| Compound | Symmetry | System | Method | Remark | Result | experiment |
|---|---|---|---|---|---|---|
| Sc3Pb | P63/mmc | - | PBEsol | - | elastic stiffness constant C33 117.6 GPa; elastic stiffness constant C44 43.96 GPa; Poisson's ratio (Hill) 0.289; speed of sound (longitudinal, polycrystalline) 4.242 km s⁻¹; polycrystalline shear wave velocity 2.310 km s⁻¹; Debye temperature ΘD from the average sound velocity 270.8 K | - |
| SrCo2As2 | I4/mmm | - | HSE06 | doubtful: it relaxed to a cell whose proportions differ from the given one's by over 8% | volume per atom 17.5 Å³/atom | - |
| LaAuGe2 | R-3m | - | r²SCAN+rVV10 | - | volume per atom 21.7 Å³/atom | - |
| RbLiHfF6 | P312 | - | PET-MAD-S 1.6 (machine-learned potential) | - | formation energy per atom -3.70 eV/atom | - |
| MgCdHg2S4 | Cm | - | r2SCAN | - | volume per atom 25.0 Å³/atom | - |
| ScPdF6 | P-1 | - | PET-OMat-S (machine-learned potential) | - | arithmetic mean of the Voigt and Reuss shear moduli 21.60 GPa; Young's modulus E in the Hill approximation 47.89 GPa; Poisson's ratio (Hill) 0.109; speed of sound (longitudinal, polycrystalline) 3.621 km s⁻¹; polycrystalline shear wave velocity 2.399 km s⁻¹; Debye temperature ΘD from the average sound velocity 319.1 K | - |
| SrLi2GeS2Se2 | C2 | -1% biaxial strain in the (001) plane | PBEsol | - | calculated energy gap 1.45 eV | - |
| Ti2Nb3 | R-3m | - | r2SCAN | - | ρλ along the c-axis 9.591 10⁻¹⁶ Ω m² | - |
| ordered Hg0.5Zn0.5Se | P-4m2 | - | Stillinger-Weber (force field) | - | bulk modulus B 58 GPa | - |
| elpasolite cesium sodium indium chloride | - | - | PBEsol | without LO-TO splitting | highest optical phonon frequency at Γ 287 cm⁻¹ | highest zone-centre phonon = 292 cm⁻¹ (powder, Raman spectroscopy) |
| BiInSb2S6 | Imm2 | - | HSE06 | - | volume per atom 23.6 Å³/atom | - |
| alpha-magnesium sesquicarbide | - | -3.6% biaxial strain in the (001) plane, other dimensions held | LDA | without LO-TO splitting | highest optical phonon frequency at Γ 1842 cm⁻¹ | - |
| ellisite (Tl3AsS3) | - | - | GLLB-SC | - | calculated energy gap 2.20 eV | - |
| KLi2PS4 | I-42m | - | r2SCAN | - | softest optical mode frequency at q = 0 (negative if unstable) 87.61 cm⁻¹; ε∞ (isotropic average) 3.838; isotropically averaged refractive index n(λ → ∞) 1.959; optical anisotropy Δn (ne − no) 0.003 | - |
| Pb3ZnSeTe3 | Cm | - | PBEsol | - | Debye temperature ΘD from the average sound velocity 140.8 K | - |
| HgZnCdSe3 | Cc | -1% uniaxial strain along [010] | Stillinger-Weber (force field) | without LO-TO splitting | highest optical phonon frequency at Γ 311 cm⁻¹ | - |
| hawleyite (cadmium(II) sulfide) | - | +1% biaxial strain in the (110) plane | r2SCAN | - | softest optical mode frequency at q = 0 (negative if unstable) 224.4 cm⁻¹ | - |
| ZrTe2 | R-3m | - | r²SCAN+D3(BJ) | - | electronic DOS in a window of about ±0.2 eV centered on the Fermi energy 0.219 states/eV per atom | - |
| SnSiP2 | I-42d | - | r2SCAN | - | volume per atom 21.7 Å³/atom | - |
| Cr5Al4Si | P4/mmm | - | PBEsol | without LO-TO splitting | highest optical phonon frequency at Γ 342 cm⁻¹ | - |
| ordered Sn0.5Ge0.5 | P-3m1 | at 2 GPa | HSE06 | - | softest optical mode frequency at q = 0 (negative if unstable) 36.68 cm⁻¹ | - |
| Ba4FeCuO6 | C2/m | - | r²SCAN+rVV10 | - | volume per atom 17.3 Å³/atom | - |
| La2PtCu | Amm2 | - | r2SCAN | - | ρ 8.815 g/cc; average nearest-neighbor distance 2.960 Å; a-axis lattice constant 4.560 Å; cell length b 4.017 Å; c lattice constant 11.03 Å; average distance from the Pt site to its 9 nearest neighbors 3.049 Å | - |
| YTiAg4 | Cmmm | - | PET-OMat-S (machine-learned potential) | - | volume per atom 19.5 Å³/atom | - |
| LuSbO4 | P2/c | on the lattice of LuBiO4 | ωB97X | - | calculated energy gap 8.48 eV | - |
| RbBa2TaO5 | Immm | - | r²SCAN+D3(BJ) | - | static εr 30.2 | - |
| Sc3GaInN5 | Imm2 | - | r2SCAN | - | formation energy per atom -1.28 eV/atom | - |
| Mg2Cd2BeSe5 | Imm2 | - | r2SCAN | without LO-TO splitting | highest optical phonon frequency at Γ 470 cm⁻¹ | - |
| NbRu2Al | Fm-3m | +1.5% biaxial strain in the (001) plane | MS0 | - | electronic DOS in a window of about ±0.2 eV centered on the Fermi energy 0.032 states/eV per atom; strain energy 9.509 meV per atom; average in-plane stress (tensile positive) 7.161 GPa | - |
| Hg2MgZn3S6 | Cm | +4.5% shear strain between [001] and [010] | B3LYP | - | calculated energy gap 2.09 eV | - |
| Ti3Pt4 | I4/mmm | +1.6% uniaxial strain along [100] | PET-MAD-S 1.6 (machine-learned potential) | without LO-TO splitting | highest optical phonon frequency at Γ 248 cm⁻¹ | - |
| Ca3Sn2PbSe6 | C2/m | - | PBEsol | without LO-TO splitting | highest optical phonon frequency at Γ 177 cm⁻¹ | - |